## Ca6N2AsP (space group No. 31)
PBE results
enthalpy of formation: -1.07 eV per atom

## ScInAlN3 (space group P3m1), (11-20) surface, 7.8 Å film
PBEsol results
nearest-neighbor distance averaged over all atoms: 2.071 angstrom
slab thickness between the outermost nuclei: 6.521 angstrom
shortest interatomic distance d_min: 1.903 angstrom

## GeSi3O8 (space group C2), neutral O vacancy (site 3 of 4), 24-atom cell
PBE results
computed largest energy gap near the Fermi level: 4.636 eV
computed HOMO-LUMO gap: 4.636 eV

## MoSTe, sheet
PBE results
cell length a: 3.367 angstrom
nearest-neighbor distance averaged over all atoms: 2.533 angstrom
thickness d from the bottommost to the topmost atom: 3.376 angstrom
average distance between Mo and its 6 nearest neighbours: 2.580 angstrom

## hexagonal mercuric oxide, neutral vacancy on the oxygen sublattice, under -0.75% of biaxial strain in the (0001) plane, 24-atom cell
PBE+D3(BJ) results
mean radial shift ⟨Δr⟩ of the defect's first neighbours (negative if inward): -0.300 angstrom
displacement d_max of the most displaced host atom: 0.335 angstrom

## Ag3Cd (space group No. 194), neutral silver-on-cadmium antisite defect, 24-atom cell, Ag-rich
PBE results
remark: doubtful: it includes the strain energy of another functional's geometry
defect formation enthalpy ΔHf: -0.06 eV

## α-molybdenum ditelluride
LDA (VWN) results
computed largest energy gap near the Fermi level: 0.693 eV
computed HOMO-LUMO gap: 0.693 eV
expt.: band gap = 0.83 eV (2H hexagonal)

## In2AlAs2Sb (space group No. 44)
PBE results
enthalpy of formation: -0.23 eV per atom

## Zr3PtS4Te4 (space group No. 6)
rVV10 results
DOS near EF (about ±0.4 eV): 0.245 states/eV per atom

## Ge3SiO8 (space group No. 65), substitutional bismuth on the germanium site (site 1 of 2), 1 in 6
PBE results
cell length a: 6.355 angstrom
lattice constant b: 6.465 angstrom
unit-cell parameter c: 5.885 angstrom
mean distance between the dopant and its 6 nearest neighbours: 2.142 angstrom
change in cell volume per atom: 7.856 %

## GaAlAsSb (space group P3m1), (11-20) surface, 8.4 Å film
HSE06 results
computed band-gap energy: 1.79 eV

## PbSi5 (11-20) (space group No. 156), 4.0 Å film
PBEsol results
DOS near EF (about ±0.2 eV): 0.542 states/eV per atom

## SnGeS2Se2 (space group No. 12), 2D form, 1 layer
GLLB-SC results
computed minimum direct energy gap: 0.890 eV

## GeSiC (space group No. 12)
SevenNet-0 (machine-learned potential) results
mean atomic volume: 14.7 Å³/atom

## InAlN2 (space group No. 156)
r2SCAN results
mean atomic volume: 12.9 Å³/atom

## pyrite palladium diselenide (110), 6.7 Å film
PBEsol results
E_surf: 0.68 J/m^2

## ScAlN2 (space group No. 12), neutral aluminum-on-scandium antisite defect, under +1% of biaxial strain in the (11-20) plane ({110} on the underlying cubic axes), 36-atom cell, from the pure elements
PET-MAD-S 1.6 (machine-learned potential) results
defect formation enthalpy ΔHf: 1.87 eV

## InGaAl2O6 (space group No. 1)
optB88-vdW results
average electron effective mass: 0.31 mₑ

## LiBeAs (100) (space group No. 129), 7.5 Å film
SCAN results
electron affinity (EA): 2.69 eV

## sphalerite-type cadmium selenide
PBE results
K0: 46 GPa
expt.: CdSe (wurtzite, P63mc): bulk modulus = 53 GPa

## Zr2Ti3 (space group No. 8)
PBEsol results
DOS near EF (about ±0.4 eV): 1.268 states/eV per atom

## Ga13C2 (space group No. 166), neutral vacancy on the carbon sublattice, 30-atom cell
MS2 results
DOS near EF (about ±0.4 eV): 0.279 states/eV per atom

## RbLiTa2O6 (space group Pmm2), F substituting for O (next to 2 Ta), 8.33% F
PBEsol results
cell length a: 4.003 angstrom
lattice constant b: 8.189 angstrom
unit-cell parameter c: 3.937 angstrom
mean distance between the dopant and its 2 nearest neighbours: 2.238 angstrom
change in cell volume per atom: 1.160 %

## Ni2GeSi (001) (space group No. 11), 5.8 Å film
PBE results
nearest-neighbor distance averaged over all atoms: 2.304 angstrom
slab thickness between the outermost nuclei: 4.570 angstrom
shortest interatomic distance d_min: 2.268 angstrom